First-principles data

| crystal | symmetry | case | functional | remark | result | measured |
|---|---|---|---|---|---|---|
| lead manganese chloride PbMn$_{2}$Cl$_{6}$ | P$\bar{3}$1m | under uniaxial strain of -2% in the [0001] direction | DFT-PBEsol | - | unit-cell parameter a 6.488 Å; c-axis lattice parameter 6.054 Å; crystal density 3.986 g/cc; average nearest-neighbor distance ⟨d$_{NN}$⟩ 2.536 Å; minimum first-shell distance around Mn 2.494 Å; maximum first-shell Mn–neighbour separation r$_{max}$ 2.494 Å | - |
| barium gold phosphide Ba$_{2}$AuP | R3m | - | DFT-PBEsol | - | calculated min. direct gap 0.858 eV | - |
| AsCs$_{2}$H$_{4}$O$_{8}$P | C2 | - | DD-r²SCANH | - | calculated min. direct gap 8.857 eV | - |
| Ag$_{3}$Ba$_{3}$CaPd$_{3}$Sr$_{2}$ | C2 | -2% isotropic strain within the (100) plane | TM | - | mean density of states in a window of roughly ±0.4 eV centred on E$_{F}$ 0.532 states/eV per atom | - |
| calcium zirconium oxide Ca$_{2}$ZrO$_{4}$ | I4/mmm | - | DFT-r2SCAN | doubtful | effective mass of electrons 0.55 m₀ | - |
| Sc3TiSn2N2 | P3m1 | -1.6% biaxial strain in the (0001) plane | mBEEF | - | calculated energy gap 0.0 eV | - |
| ordered Mg$_{0.25}$Cd$_{0.25}$Hg$_{0.5}$S | Pmm2 | - | PET-OMAD-S (machine-learned potential) | - | cell volume per atom 24 Å^3/atom | - |
| B$_{2}$C$_{2}$La$_{3}$N$_{2}$ | C2/m | -1% isotropic strain within the (100) plane | DFT-r2SCAN | - | unit-cell parameter a 13.04 Å; lattice parameter b 3.768 Å; c-axis lattice parameter 6.613 Å; crystal density 5.776 g/cc; average nearest-neighbor distance ⟨d$_{NN}$⟩ 1.803 Å; minimum first-shell distance around La 2.581 Å | - |
| BCTaW$_{2}$ | Pmc2$_{1}$ | - | MN12-L | - | calculated energy gap 0.0 eV | - |
| TiGeSi2O8 | Pm | - | MACE-MPA-0 (machine-learned potential) | - | lowest optical-branch frequency at the BZ center (negative for an imaginary mode) 151.8 1/cm | - |
| ilmenite-type ZnSnO3 | R-3 | -2% uniaxial strain along [0001] | DFT-HSE06 | - | calculated min. direct gap 3.482 eV; hole conductivity effective mass (directional harmonic mean) 3.032 m₀; strain energy 2.900 meV atom⁻¹; uniaxial stress σ (positive in tension) -3.763 GPa | unstrained ZnSnO3 (R-3): band gap 3.7 eV (powder, optical absorption) |
| gamma-O$_{5}$Ti$_{3}$ | - | +4.5% shear deformation between [010] and [100] | DFT-r2SCAN | - | average nearest-neighbor distance ⟨d$_{NN}$⟩ 1.944 Å; minimum first-shell distance around O 1.883 Å; maximum first-shell O–neighbour separation r$_{max}$ 2.197 Å | - |
| CaInVF6 | P312 | +2% uniaxial strain along [0001] | PET-OMat-S (machine-learned potential) | - | strain energy 0.407 meV atom⁻¹; uniaxial stress σ (positive in tension) 0.356 GPa | - |
| C$_{22}$H$_{12}$N$_{2}$O$_{2}$S | P$\bar{1}$ | at p = 1 GPa | TM | - | calculated min. direct gap 0.874 eV | - |
| titanium vanadium chromium nitride Ti$_{3}$VCrN$_{5}$ | R3m | -1% isotropic strain within the (0001) plane | DFT-HSE06 | - | mean density of states in a window of roughly ±0.2 eV centred on E$_{F}$ 0.211 states/eV per atom; spin polarization near the Fermi level -39.59 %; maximum local spin moment 2.499 μB | - |
| copper gallium antimonide Cu$_{6}$GaSb | Pmm2 | - | DFT-r2SCAN | - | unit-cell parameter a 4.210 Å; lattice parameter b 5.487 Å; c-axis lattice parameter 4.609 Å; crystal density 8.932 g/cc; average nearest-neighbor distance ⟨d$_{NN}$⟩ 2.579 Å; minimum first-shell distance around Sb 2.686 Å | - |